Calculated properties

Cd3In2SiO8 (Cm) (-2% biaxial strain in the (100) plane) was studied in GGA-PBE, where its maximum distance from In to its first-shell neighbors equals 2.388 Å and its (100) out-of-plane strain equals 1.774 %.
magnesium telluride (F-43m) was studied in r2SCAN+D4, where its bulk elastic modulus equals 39 GPa.
Within HSE06 hybrid DFT, indium(I) bromide (Cmcm) is found to have a theoretical energy gap of 1.11 eV. When InBr (Cmcm) is measured, the band gap is 2.13 eV (single crystal, 2 K, wavelength-modulated absorption).
Within GGA-PBE, a 2D sheet of ordered Hf0.5Ti0.5Se2 (+4% uniaxial strain along a shortest lattice vector, other dimensions held) is found to have a ⟨d_NN⟩ of 2.611 Å, a distance between the outermost atomic planes of 3.102 Å, a shortest bond length from Hf to its first coordination sphere of 2.663 Å and a maximum distance from Hf to its first-shell neighbors of 2.691 Å.
Within RPBE, Ca2ZrSnO6 (Amm2) (remark: doubtful: it includes the strain energy of another functional's geometry) is found to have a formation energy of -2.51 eV atom⁻¹.
Within vdW-DF-cx+U, vanadium dioxide (Fm-3m) is found to have a DOS within ~0.2 eV of E_F of 0.640 states/eV per atom, an average band velocity magnitude at E_F of 1.684 10⁵ m/s, a spin polarization around the Fermi energy of 97.74 %, an arithmetic mean of the Voigt and Reuss shear moduli of 110.1 GPa, an E_VRH of 289.4 GPa and a C11 of 570.4 GPa.
TiNi (P4/mmm) was studied in GGA-PBEsol, where its DOS within ~0.2 eV of E_F equals 1.320 states/eV per atom and its average band velocity magnitude at E_F equals 3.513 10⁵ m/s.
Within PBE+D3(BJ), 2H-tungsten diselenide (P63/mmc) (+2% biaxial strain in the (0001) plane, other dimensions held) is found to have a theoretical energy gap of 0.87 eV. Experimentally, unstrained WSe2 (P63/mmc) has a band gap of 1.2 eV (indirect).